First-principles data

rhombohedral Sr6YFe(BO3)6 (R-3) was studied in r2SCAN+U, where its elastic shear modulus equals 48.0 GPa, its Young modulus equals 122 GPa, its ν equals 0.27, its ρ equals 4.31 g/cc, its bulk modulus equals 86.1 GPa and its universal anisotropic index equals 0.24.

tetragonal ZrPt7Si2 (I4/mmm) was studied in DFT (r2SCAN), where its elastic shear modulus equals 88.9 GPa, its Young modulus equals 237 GPa, its ν equals 0.33, its ρ equals 15.9 g/cc, its bulk modulus equals 234 GPa and its universal anisotropic index equals 0.45.

hexagonal Mg3Pt2AuGa3 (P-62m) was studied in DFT (r2SCAN), where its elastic shear modulus equals 35.0 GPa, its Young modulus equals 93.6 GPa, its ν equals 0.34, its ρ equals 9.49 g/cc, its bulk modulus equals 83.8 GPa and its universal anisotropic index equals 2.4.

LaCrSb3 (Pbcm) was studied in r2SCAN+rVV10, where its elastic shear modulus equals 35.5 GPa, its Young modulus equals 90.4 GPa, its ν equals 0.27, its ρ equals 7.13 g/cc, its bulk modulus equals 66.7 GPa and its universal anisotropic index equals 0.23. Experiment gives it a bulk modulus of 79.8 GPa (orthorhombic Pbcm, 300 K, synchrotron powder XRD in diamond anvil cell).